Computed values

crystal	space group	method	volume [Å³/atom]	measured
Ta-Nb-Au compound TaNbAu2	P4mm	r2SCAN	17.7	-
AlCaGa3Li4N8Sr3	P-1	r2SCAN	12.7	-
Cs2Sc4O7 (cesium scandium oxide)	P-31m	r2SCAN+rVV10	15.2	-
Ti8Co15Si8 (titanium cobalt silicide)	F-43m	r2SCAN	11.8	-
CaZnMoO5 (calcium zinc molybdenum oxide)	C2/m	r2SCANh	16.8	-
F4InO2V	P-1	r2SCAN+rVV10	12.6	-
K2MnAs2O6	P21	r2SCAN+U	18.1	-
Na2LiAs (sodium lithium arsenide)	P63/mmc	HSE06	21.5	-
Ni4Si (nickel silicide)	I4/m	r2SCAN	10.4	-
Fe-Sn compound FeSn4	P4/mmm	r2SCAN	24.2	-
Cs2BaSrH6	P21/c	r2SCAN	25.1	-
Y3Ta7O22 (yttrium tantalum oxide)	P312	HSE06	13.1	-
O3S	R-3c	r2SCAN+rVV10	7.6	O3S (Pna21): volume 14.49 Å³/atom (diffraction)
Ac2Zn2O5 (actinium zinc oxide)	Pnma	r2SCAN+U	14.6	-
KMg2ScO4	P2/m	r2SCAN+rVV10	11.3	-
Ti-Nb-W-Tl compound Ti4Nb4W4Tl3	I4/mmm	r2SCAN	18.4	-
V-Cu compound V5Cu4	I4/mmm	r2SCAN	12.7	-
La2UO6 (lanthanum uranium oxide)	Fddd	r2SCAN	14.3	-
CoO2	Fd-3m	r2SCAN	10.1	CoO2 (Cm): volume 10.12 Å³/atom (diffraction)
ScHf6N8 (scandium hafnium nitride)	Fm-3m	r2SCAN	12.0	-
CrRhO3 (chromium rhodium oxide)	R-3	HSE06	10.0	-
Sb3Se6Y	P21/m	r2SCAN+rVV10	27.8	-
Bi2SbAsO8	P-1	HSE06	12.2	-
Cd2TiSn2O8 (cadmium titanium tin oxide)	C2/m	r2SCAN	13.1	-